Simulation summary

compound  symmetry  functional  lattice thermal conductivity along a at 300 K by the Boltzmann equation in r2SCAN [W/(m K)]  lattice thermal conductivity along b at 300 K by the Boltzmann equation in r2SCAN [W/(m K)]  lattice thermal conductivity along c at 300 K by the Boltzmann equation in r2SCAN [W/(m K)]  free path beyond which half of the heat is carried at 300 K by the Boltzmann equation in r2SCAN [nm]  mean lattice thermal conductivity with one isotope of each element at 300 K by the Boltzmann equation in r2SCAN [W/(m K)]  share of the heat-carrying phonons' scattering that is by four-phonon collisions at 300 K by the Boltzmann equation in r2SCAN [%]  experimental value
PbSnS2  Pmc21  r2SCAN+rVV10  2.28  1.49  1.03  10.3  1.61  9.7  PbSnS2 (alloy, Pnma): thermal conductivity 0.4 W/(m K) (95% dense, 295 K, laser flash); PbSnS2 (alloy, Pnma): thermal conductivity 1.16 W/(m K) (in the basal plane, 295 K)